Calculated properties

When the lithium copper telluride LiCuTe in P6₃mc is calculated with HSE06, the calculated minimum vertical gap between the valence and conduction bands is 1.95 eV.

When RbGeCl3 in R3c is calculated with HSE06, the calculated minimum vertical gap between the valence and conduction bands is 2.69 eV. As measured, RbGeCl3 (P21/m) has an optical gap of 3.9 eV (powder, UV-visible absorption edge).

We ran HSE06 on dipotassium tungstate in C2/m and found that its calculated minimum vertical gap between the valence and conduction bands is 6.39 eV.

When Li₃MnPS in I2₁2₁2₁ is calculated with HSE06, the calculated minimum vertical gap between the valence and conduction bands is 2.43 eV.

We ran HSE06+D3 on vanadyl difluoride in P4mm and found that its calculated minimum vertical gap between the valence and conduction bands is 3.79 eV and its ρ_calc is 3.20 g/cm^3. Experimentally, VOF2 (phase not stated) has a density of 3.396 g/cm³ (293 K, pycnometry).

We ran HSE06 on Zr2N2S in P-3m1 and found that its calculated minimum vertical gap between the valence and conduction bands is 2.62 eV.

When the cesium yttrium indium bromide Cs₂YInBr₆ in Fm3̄m is calculated with r²SCAN+rVV10, the calculated minimum vertical gap between the valence and conduction bands is 2.94 eV.

When the zinc iron indium oxide ZnFeInO₄ in R3m is calculated with r²SCAN+U+rVV10, the calculated minimum vertical gap between the valence and conduction bands is 1.93 eV.

We ran HSE06 on BeCr3O6 in Pmn21 and found that its calculated minimum vertical gap between the valence and conduction bands is 2.03 eV and its ρ_calc is 4.68 g/cm^3.

We ran HSE06+D3 on α-NaFeO2-type potassium bismuth sulfide and found that its calculated minimum vertical gap between the valence and conduction bands is 2.47 eV, its ρ_calc is 5.04 g/cm^3 and its decomposition energy (negative if stable) is -77 meV per atom. As measured, KBiS2 (alloy, Fm-3m) has a band gap of 1.23 eV (diffuse reflectance).

When the sodium mercury tantalum fluoride NaHg₂TaF₆ in Fm3̄m is calculated with HSE06, the calculated minimum vertical gap between the valence and conduction bands is 3.76 eV.

We ran HSE06 on AlBSO₆ in P1 and found that its calculated minimum vertical gap between the valence and conduction bands is 7.48 eV, its ρ_calc is 2.11 g/cm^3 and its decomposition energy (negative if stable) is 88 meV per atom.